Hf$_{2}$CoAl$_{3}$ (space group No. 65) / MACE-MPA-0 (machine-learned potential) / arithmetic mean of the Voigt and Reuss shear moduli 62.58 GPa / Young's modulus E in the Hill approximation 160.9 GPa / Poisson's ratio ν$_{H}$ in the Hill approximation 0.286 / longitudinal acoustic velocity (polycrystalline average) 5.025 km/s / shear sound speed (polycrystalline) 2.752 km/s / elastic Debye temperature θ$_{D}$ 357.8 K
Ta$_{2}$Nb$_{3}$Ti$_{2}$ (space group No. 166) / AM05 / V/N 17.3 Å^3/atom
Ac$_{2}$HfN$_{2}$S$_{2}$ (space group No. 139) / WC / optical transition energy (median) 5.345 eV
Mn$_{7}$Ni (space group No. 229) / PBEsol / crystal density 8.799 g/cm^3 / avg. NN distance r$_{NN}$ 2.386 Å / lattice parameter a 5.510 Å / mean Mn-site bond distance (CN = 8) 2.386 Å
SnTiMoS$_{6}$ (space group No. 156), at the lattice parameters of SnZrMoS$_{6}$ / rVV10 / average DOS within approximately ±0.2 eV of the Fermi level 0.322 states/eV per atom
TiCo$_{4}$Cu (space group No. 216), at the lattice parameters of TiCo$_{4}$Pt / r²SCAN (remark: doubtful) / average DOS within approximately ±0.2 eV of the Fermi level 0.967 states/eV per atom / DOS spin polarization near E$_{F}$ -50.67 % / arithmetic mean of the Voigt and Reuss shear moduli 58.38 GPa / Young's modulus E in the Hill approximation 155.6 GPa / C$_{11}$ 211.0 GPa / C$_{12}$ 127.1 GPa
B8 MgTe, under uniaxial strain of +2% in the [11-20] direction, other dimensions fixed / HSE06 / calculated minimum vertical band gap 2.517 eV / hole effective mass (harmonic mean over directions) 0.303 m_e / ΔE vs. the undeformed cell 2.742 meV atom⁻¹ / uniaxial stress (tension positive) 1.553 GPa [experiment: unstrained MgTe (F-43m): band gap 3.6 eV]
Zr4PdSi4 (space group C2/m) / r²SCAN / average DOS within approximately ±0.2 eV of the Fermi level 0.520 states/eV per atom